[DFT (r2SCAN)] CuGaSe2 (space group Pna21): volume = 22 Å³/atom [experiment: CuGaSe2 (I-42d): volume = 21.76 Å³/atom (293 K, diffraction)]
[r2SCAN+rVV10] Nb3Hf5Te4 (space group P4mm, tetragonal): magnetic moment = 0.0 μB/atom
[PBE+U] MnPoF6 (space group Fm-3m, cubic): formation energy = -2.7 eV/atom
[DFT (r2SCAN)] TiCrSr2O6 (space group P4/mbm, tetragonal): density = 5.36 g/cm³, cohesive energy = 5.94 eV/atom
[r2SCAN+D4] Nb2AlO6 (space group Cmmm, orthorhombic): density = 5.34 g/cm³, energy above competing phases = 33 meV/atom
[DFT (r2SCAN)] SrIr3Be2 (space group P6/mmm): magnetic moment = 0.0 μB/atom
[DFT (r2SCAN)] MnScSi (space group P-62m, hexagonal): density = 4.30 g/cm³, energy above competing phases = 15 meV/atom, cohesive energy = 4.64 eV/atom, states at Fermi level = 0.71 per eV per atom [experiment: density = 4.44 g/cm³ (Fe2P type, X-ray density, X-ray diffraction)]
[r2SCAN+rVV10] MnCl3 (manganese(III) chloride) (space group R-3c, rhombohedral): formation energy = -1.3 eV/atom
[r2SCAN+U] TiFe2NiO6 (space group R3, rhombohedral): largest atomic moment = 3.95 μB, magnetisation = 0.23 T, lead of parallel spins over the best other order = -124 meV per magnetic atom
[DFT (r2SCAN)] AlIr4RhSc2B2 (space group P4/mbm, tetragonal): volume = 13 Å³/atom
[PBEsol+DMFT at 600 K with a fixed double counting, paramagnetic] Mn3Mo2Si (space group P63/mmc, hexagonal), double counting: fixed, kelvin: 600: paramagnet's gap by DMFT = 0.0 eV, mass enhancement by DMFT = 2.3, electronic heat capacity coefficient γ by DMFT, per formula unit = 71.7 mJ/(mol K²), paramagnet's largest lasting local moment along one axis by DMFT = 1.3 μB, largest instantaneous local moment along one axis by DMFT = 2.31 μB
[DFT (r2SCAN)] UHfTa2C4 (space group P63/mmc): density = 13.66 g/cm³, energy above competing phases = 235 meV/atom, cohesive energy = 7.81 eV/atom, states at Fermi level = 0.45 per eV per atom
[DFT (r2SCAN)] Bi4PbIn5 (space group I-4, tetragonal): density = 6.98 g/cm³, energy above competing phases = 46 meV/atom, cohesive energy = 2.42 eV/atom, states at Fermi level = 0.34 per eV per atom
[G₀W₀@r2SCAN (with r2SCAN's spin-orbit coupling added)] PtK2S2 (space group Immm, orthorhombic): calculated excess of the least direct gap over the band gap by G0W0 with spin-orbit coupling = 0.56 eV
[DFT (r2SCAN)] Sc2Ba2O5 (space group P4/mmm, tetragonal): shear modulus = 50 GPa, Young's modulus = 132 GPa
[DFT (r2SCAN)] orthorhombic perovskite VCaO3: largest atomic moment = 0.82 μB, magnetisation = 0.22 T, size of the spin polarisation at Fermi level = 100 %, lead of parallel spins over the best other order = 4 meV per magnetic atom
[r2SCAN+rVV10] NbON (space group P3m1): formation energy = -1.7 eV/atom
[r2SCAN+rVV10] ReN2Cl3 (space group Cm, monoclinic): density = 3.30 g/cm³, energy above competing phases = 69 meV/atom, cohesive energy = 4.14 eV/atom
[HSEsol] Cs2GeI2Br4 (space group Cmmm, orthorhombic): formation energy = -1.1 eV/atom
[DFT (r2SCAN)] Ni5Li3Ge2 (space group R-3m, rhombohedral): calculated band gap = 0.0 eV
[DFT (r2SCAN)] Rh2RuCeB (space group P4/mmm, tetragonal): magnetic moment = 0.1 μB/atom
[DFT (r2SCAN)] Mn3KO6 (space group P2/m, monoclinic): formation energy = -2.0 eV/atom
[hybrid DFT (HSE06)] 2H-TaLiS2: calculated least direct gap = 2.13 eV
[DFT-PBE] Os2CaSi2 (space group I4/mmm, tetragonal): density = 9.20 g/cm³, energy above competing phases = -150 meV/atom, cohesive energy = 6.08 eV/atom, states at Fermi level = 0.49 per eV per atom